Simulation summary

Sr₂BeMnO₅ [Imma] was studied in r²SCAN, where its formation energy equals -2.72 eV per atom. Sr5Nb2O10 [Pc] was studied in r²SCAN+rVV10, where its bulk modulus equals 102 GPa. Within an optimally tuned hybrid (PBE-based, with a spin-orbit correction), LiZn2BS4 [Pmc21] is found to have a calculated excess of the least direct gap over the band gap, by the optimally tuned hybrid of 0.00 eV. Within r²SCAN, from the Fermi surface, Sc₂CuAl₃ [R-3m] is found to have a mean plasma frequency of 4.80 eV. Ti₅Ag₄ [I4/mmm] was studied in r²SCAN, where its formation energy equals -0.03 eV per atom. Be₂SiC₂ [P-4m2] was studied in GW (G0W0 from r²SCAN), where its calculated band gap equals 1.81 eV. Within r²SCAN+rVV10, MoGaGe₂ [I4/mmm] is found to have a density of 7.87 g/cm³, an energy above competing phases of 160 meV/atom, a cohesive energy of 4.28 eV/atom and a states at Fermi level of 0.28 per eV per atom. Within r²SCAN, AcNiC₂ [Amm2] is found to have a density of 8.56 g/cm³, an energy above competing phases of 4 meV/atom, a cohesive energy of 6.09 eV/atom and a states at Fermi level of 0.49 per eV per atom. Within r²SCAN, rock-salt MgS is found to have a density of 2.67 g/cm³, an energy above competing phases of -843 meV/atom and a cohesive energy of 4.00 eV/atom. Experimentally, it has a density of 2.66 g/cm³ (NaCl type) and a cohesive energy of 4.04 eV per atom (with the zero-point energy taken out). Within r²SCAN, NbCrC [P4/nmm] is found to have a net magnetic moment of 0.00 μB per atom. Within HSE, InAlP₂ [P4₁2₁2] is found to have a calculated band gap of 2.33 eV. In the lab, In0.5Al0.5P (zincblende random alloy, F-43m) shows a smallest direct gap of 2.6 eV (film, low-temperature optical absorption). Within r²SCAN+rVV10, CsScO₂ [P4/nmm] is found to have a shear modulus of 28 GPa and a Young's modulus of 71 GPa. Within r²SCAN, Mo₅InB₅ [Cmmm] is found to have a volume of 11.6 Å³ per atom. CaScHf₂N₄ [P6₃/mmc] was studied in r²SCAN, where its net magnetic moment equals 0.00 μB per atom. RhCuAl₂ [Cmme] was studied in r²SCAN, where its shear modulus equals 103 GPa and its Young's modulus equals 257 GPa. Within r²SCAN+rVV10, HgZn₂Si₈P₂ [P-3m1] is found to have a shear modulus of 27 GPa and a Young's modulus of 72 GPa.